In the lab, unstrained AgAlS2 (chalcopyrite, I-42d) shows a refractive index of 2.3.
Task: estimate the PBEsol result for silver aluminium sulfide (P3m1, trigonal) (uniaxial ε_[1-100] = +2%, ε⊥ = 0).
Answer: lowest optical-branch frequency at the BZ center (negative for an imaginary mode) 40.83 cm⁻¹, mean clamped-ion dielectric constant 8.029 and n_avg (long-wavelength limit, mean over directions) 2.834

Task: estimate the PBE result for CoMo₂ (Fm-3m, cubic) (remark: not the ground state).
Answer: near-Fermi-level density of states (DOS, window half-width ≈ 0.2 eV) 1.395 states/eV per atom, average Fermi velocity 3.175 10⁵ m/s and spin polarization ratio near the Fermi energy 4.17 %

Task: estimate the GLLB-SC result for ordered W₀.₅Mo₀.₅SSe (P3m1, trigonal) (uniaxial ε_[11-20] = +2%, ε⊥ = 0).
Answer: direction-averaged hole mass mh (harmonic mean) 0.757 m_e

Q: What does optB86b-vdW give for a freestanding sheet of F₈SnTi (in-plane εxx = εyy = -1%)?
A: The ionization energy is 10.85 eV.

Task: estimate the PET-OMat-S (machine-learned potential) result for In4PAs3 (R3m) (+4.5% biaxial strain in the (0001) plane).
Answer: volume 30.8 A^3/atom

Task: estimate the LDA result for ordered Ge₀.₂₅Si₀.₇₅O₂ (R3m, rhombohedral).
Answer: a-axis length 5.313 Å, unit-cell parameter c 26.11 Å, crystal density 2.223 g/cm3 and mean nearest-neighbour (NN) spacing 1.610 Å

Task: estimate the SevenNet-0 (machine-learned potential) result for strontium iodide (Fm-3m, cubic) (ε_biax = +1.5% in the (001) plane).
Answer: strain energy Es 2.753 meV atom⁻¹ and avg. in-plane stress (+ = tension) 0.655 GPa

Q: What does PET-OMat-S+D3(BJ) (machine-learned potential) give for beta-Ge3N4 (P63/m) (+2.4% uniaxial strain along [0001], other dimensions held)?
A: The strain energy Es is 8.594 meV atom⁻¹ and the applied uniaxial stress (σ > 0 for tension) is 8.923 GPa.

Task: estimate the RPBE result for AgW (Cmmm, orthorhombic).
Answer: near-Fermi-level density of states (DOS, window half-width ≈ 0.2 eV) 0.696 states/eV per atom and average Fermi velocity 5.613 10⁵ m/s

When BLaRh3 (Pm-3m) is measured, a = 4.251 Å (powder).
Q: What does PBE give for perovskite-type BLaRh₃?
A: The a-axis length is 4.279 Å, the crystal density is 9.713 g/cm3 and the mean nearest-neighbour (NN) spacing is 2.317 Å.

Q: What does revPBE give for AsCaLi (P-62m, hexagonal)?
A: The direction-averaged hole mass mh (harmonic mean) is 0.283 m_e.

Q: What does PBEsol give for ordered HfW₀.₅Mo₁.₅N₃ (P3m1, trigonal) (at 1.5 GPa)?
A: The near-Fermi-level density of states (DOS, window half-width ≈ 0.4 eV) is 0.386 states/eV per atom.

Task: estimate the rev-vdW-DF2 result for Sb₃ScSe₃Te₃ (R3m, rhombohedral) (remark: doubtful: the gap is so narrow that the bands may be crossed or inverted).
Answer: computed E_gap 0.09 eV

Task: estimate the B3LYP result for Ba₂O₉PbTi₃ (P4/mmm, tetragonal).
Answer: computed Eg^dir 3.630 eV

Task: estimate the MACE-MPA-0+D3(BJ) (machine-learned potential) result for CaO₂Zn (P-4m2, tetragonal) (ε_biax = +1.5% in the (001) plane).
Answer: lowest optical-branch frequency at the BZ center (negative for an imaginary mode) 165.2 cm⁻¹

Task: estimate the RPBE result for TiNbO4 (I-4m2) (+3.6% biaxial strain in the (001) plane, other dimensions held).
Answer: near-Fermi-level density of states (DOS, window half-width ≈ 0.2 eV) 0.563 states/eV per atom, spin polarization ratio near the Fermi energy 79.18 % and highest spin magnetic moment among all atomic sites 0.523 Bohr magnetons

Experimentally, unstrained In2Te3 (F-43m) has a band gap of 1.2 eV.
Task: estimate the PBE+D3(BJ) result for indium(III) telluride (Imm2, orthorhombic) (+1% strain applied along the [001] axis) (remark: doubtful: the gap is so narrow that the bands may be crossed or inverted).
Answer: computed E_gap 0.02 eV

Task: estimate the PBEsol result for Ba₃O₆Sc₂ (I4/mmm, tetragonal) (remark: without LO-TO splitting).
Answer: highest-frequency Γ mode without LO–TO splitting 630 cm⁻¹

When unstrained Gd2Ge2Mg (P4/mbm) is measured, the volume is 22.77 Å³/atom (diffraction).
Q: What does PBE give for Gd₂Ge₂Mg (P4/mbm, tetragonal) (-0.75% strain applied along the [001] axis)?
A: The volume is 23.1 A^3/atom.

Q: What does PBEsol give for NaMgAs (P4/nmm) (at 2 GPa)?
A: The volumetric strain is -4.939 %.

Task: estimate the LDA result for B₃CoNi₂ (Amm2, orthorhombic).
Answer: near-Fermi-level density of states (DOS, window half-width ≈ 0.4 eV) 0.396 states/eV per atom

Task: estimate the rev-vdW-DF2 result for MoSe₂Te₂Ti (P3m1, trigonal).
Answer: near-Fermi-level density of states (DOS, window half-width ≈ 0.2 eV) 0.389 states/eV per atom

Q: What does GLLB-SC give for Sn2S3Se (Imm2) (+1.2% uniaxial strain along [100]) (remark: doubtful)?
A: The direction-averaged hole mass mh (harmonic mean) is 0.736 m_e.

Experiment gives unstrained SiO2 (quartz, P3121) a band gap of 9.0 eV (approximate).
Q: What does PBE give for α-quartz silica (P3₂21, trigonal) (+2% strain applied along the [11-20] axis)?
A: The computed E_gap is 5.77 eV.

Q: What does PBE0@PBE give for MgSnO2 (P4mm)?
A: The computed Eg^dir is 3.542 eV.

Q: What does PET-OMat-S (machine-learned potential) give for O₅SnW (Pm, monoclinic) (ε_biax = -0.5% in the (001) plane)?
A: The volume is 14.1 A^3/atom.

Task: estimate the r2SCAN result for TiTaGeSi3 (C222) (-1.5% biaxial strain in the (010) plane).
Answer: near-Fermi-level density of states (DOS, window half-width ≈ 0.4 eV) 0.269 states/eV per atom, strain energy Es 10.31 meV atom⁻¹ and avg. in-plane stress (+ = tension) -7.710 GPa

Task: estimate the r2SCAN+D3(BJ) result for AgO₂Sc (P4/mmm, tetragonal).
Answer: formation enthalpy -1.82 eV atom⁻¹

Task: estimate the r2SCAN result for BaSrHf2O6 (Amm2).
Answer: computed E_gap 3.41 eV

Q: What does r2SCAN give for Ag₃Sn₂Zn₃ (Pm, monoclinic) (ε_biax = +1% in the (010) plane)?
A: The near-Fermi-level density of states (DOS, window half-width ≈ 0.2 eV) is 0.280 states/eV per atom.

Q: What does PBEsol give for SrAl2HfO6 (R32) (on the lattice of BaAl2HfO6)?
A: The computed Eg^dir is 3.529 eV.

Q: What does PBEsol give for AsBeCu (P6₃/mmc, hexagonal) (remark: doubtful; without LO-TO splitting)?
A: The highest-frequency Γ mode without LO–TO splitting is 694 cm⁻¹.